NaY2FeO6 [R-3, #148] / PBEsol / calculated energy band gap 0.8 eV
CsSnF3 [Pm-3m] / HSE06@PBE / calculated energy band gap 2.2 eV
WMoSe2Te2 [P-6m2, #187], +0.5% biaxial strain in the (0001) plane / PBE / calculated energy band gap 0.3 eV
Ag3AuS2 [Ibam, #72] / PBE+D3(BJ) (remark: doubtful: the gap is so narrow that the bands may be crossed or inverted) / calculated energy band gap 0.1 eV
thortveitite-type indium disilicate, on the lattice of In2Ge2O7 / PBE0@PBE / calculated energy band gap 4.4 eV
PbGe3 [P3m1, #156], on the lattice of SnGe3 / PBE / calculated energy band gap 0.0 eV
rhombohedral perovskite LAO / HSE06@PBE / calculated energy band gap 6.0 eV [experimental value: band gap = 5.6 eV (perovskite)]
HfZrNi2Sn2 [R3m, #160] / GW (G₀W₀@PBE) / calculated energy band gap 0.9 eV
MgCd2S3 [P63mc], +2% biaxial strain in the (10-10) plane, other dimensions held / PBE / calculated energy band gap 1.4 eV
MgZn2O3 [P-3m1, #164], at 9 GPa / HSEsol / calculated energy band gap 3.7 eV [experimental value: MgZn2O3 (alloy, P63mc): band gap = 3.99 eV (film, optical transmission)]
scandium aluminate [R3m, #160] / GW (G₀W₀@PBE) / calculated energy band gap 6.2 eV
Ti2Se3S, 2D form, +4.5% biaxial strain in its plane / r2SCAN / calculated energy band gap 0.9 eV